DFT results

trigonal TiVNbN3 (titanium vanadium niobium nitride) in P3m1
functional: RPBE
density of states within about 0.2 eV of the Fermi energy: 0.574 states/eV per atom

mu-Nb6Co7 in R-3m, +2% biaxial strain in the (0001) plane
functional: DFT (PBEsol)
computed band gap: 0.00 eV

monoclinic CdCoTe2 (cadmium cobalt telluride) in Cm, same cell size and shape as CdMnTe2
functional: DFT (PBEsol)
mean nearest-neighbor separation: 2.650 Å
⟨dNN⟩ (Co site, 4-fold coordination): 2.646 Å

hexagonal Pd3Si2 (palladium silicide) in P-6m2
functional: DFT (PBEsol)
remark: without LO-TO splitting
maximum zone-center phonon frequency (no LO-TO splitting): 405 cm^-1

TaTiC in P3m1
functional: r2SCAN meta-GGA
cell volume per atom: 13.4 Å^3/atom

orthorhombic Si2GeSn in Pmm2, -0.8% (001) biaxial strain
functional: GFN1-xTB (tight binding)
strain-induced change in total energy: 0.786 meV/atom
mean biaxial stress (tension positive): -0.681 GPa

AuScSn2O6 in Pmm2
functional: DFT (PBEsol)
remark: doubtful
harmonic average of the effective mass of holes over crystal directions: 2.124 mₑ

tetragonal CdBe2Ge2 (cadmium beryllium germanide) in P4/nmm
functional: r2SCAN meta-GGA
ΔHf: 0.30 eV per atom

monoclinic WMo5 intermetallic in C2/m, (100) biaxial strain, ε∥ = +3%, ε⊥ = 0
functional: r2SCAN meta-GGA
density of states within about 0.2 eV of the Fermi energy: 0.538 states/eV per atom
strain-induced change in total energy: 51.14 meV/atom
mean biaxial stress (tension positive): 16.59 GPa

PtH4 in I41md, +2% biaxial strain in the (001) plane
functional: DFT (PBEsol)
cell volume per atom: 7.8 Å^3/atom

trigonal In2NP in P3m1
functional: DFT (PBE)
density: 5.431 g/cm³
mean nearest-neighbor separation: 2.296 Å
a: 3.878 Å
c-axis length: 6.445 Å
average distance from the In site to the atoms in its nearest-neighbour shell: 2.285 Å

orthorhombic Mn4InAlB4 (manganese indium aluminum boride) in Cmmm, ferromagnetic
functional: AM05
remark: doubtful: it includes the strain energy of another functional's geometry
ΔHf: -0.38 eV per atom

monoclinic HfTiGe2Si2 in C2, +0.8% [001] uniaxial strain
functional: DFT (PBE)
density of states within about 0.2 eV of the Fermi energy: 0.356 states/eV per atom
strain-induced change in total energy: 0.845 meV/atom
uniaxial stress σ (positive in tension): 2.134 GPa

InF3 in Pm-3m, -1.2% biaxial strain in the (001) plane
functional: r2SCAN meta-GGA
cell volume per atom: 17.4 Å^3/atom
observed: unstrained InF3 (R-3c): volume 15.19 Å³/atom (diffraction)

diamond (C), +2.4% (001) biaxial strain
functional: DFT (PBE)
remark: without LO-TO splitting
maximum zone-center phonon frequency (no LO-TO splitting): 1266 cm^-1
observed: unstrained C (diamond, Fd-3m): highest zone-centre phonon 1332 cm⁻¹ (single crystal, Raman)

tetragonal AlNbO4 (aluminum niobium oxide) in P-4m2
functional: MACE-MPA-0 (machine-learned potential)
remark: doubtful: the cell is unstable against strain in DFT
elastic stiffness constant C11: 332.0 GPa
elastic stiffness constant C12: 256.9 GPa
elastic stiffness constant C13: 78.18 GPa
elastic stiffness constant C33: 265.1 GPa
elastic stiffness constant C44: -423.8 GPa

Mn7Co5O16 in C2
functional: r2SCAN meta-GGA
maximum local spin moment: 4.380 μB

cubic ZrO2 in Fm-3m, at p = 3 GPa
functional: DFT (PBE)
cell volume per atom: 11.0 Å^3/atom
observed: ZrO2 (Fm-3m) at ambient pressure: volume 10.99 Å³/atom (diffraction)

orthorhombic PtSn4 intermetallic in Ccce
functional: r2SCAN meta-GGA
a: 6.464 Å
unit-cell parameter b: 11.47 Å
c-axis length: 6.462 Å
density: 9.290 g/cm³
mean nearest-neighbor separation: 2.803 Å
shortest Pt–neighbor distance in the first coordination shell: 2.803 Å
observed: a = 6.421, b = 11.359, c = 6.377 Å (orthorhombic PtSn4 type, single crystal, 300 K, Ccca setting, single-crystal X-ray diffraction, on the paper's own axes)

Bi2In2SeTe5, sheet
functional: PBE0@PBE
computed smallest direct gap: 1.811 eV

rhombohedral Cs6OBr4 in R-3c, (0001) biaxial strain, ε∥ = +1.6%, ε⊥ = 0
functional: DFT (PBE)
mean nearest-neighbor separation: 3.209 Å
shortest Cs–neighbor distance in the first coordination shell: 2.914 Å
longest Cs–neighbour distance in the first coordination sphere: 2.914 Å

tetragonal GaAl7N8 (gallium aluminum nitride) in P4/mmm
functional: vdW-DF-C09
remark: doubtful: it includes the strain energy of another functional's geometry
ΔHf: -1.50 eV per atom

cubic K2TaNbSe6 (potassium tantalum niobium selenide) in Fm-3m, at p = 4 GPa
functional: r2SCAN meta-GGA
a: 10.01 Å
density: 5.469 g/cm³
mean nearest-neighbor separation: 2.706 Å

hexagonal NiVN2Br2 in P-6m2
functional: rev-vdW-DF2
density of states within about 0.2 eV of the Fermi energy: 0.852 states/eV per atom
spin polarisation in the vicinity of the Fermi level: -14.54 %
maximum local spin moment: 1.172 μB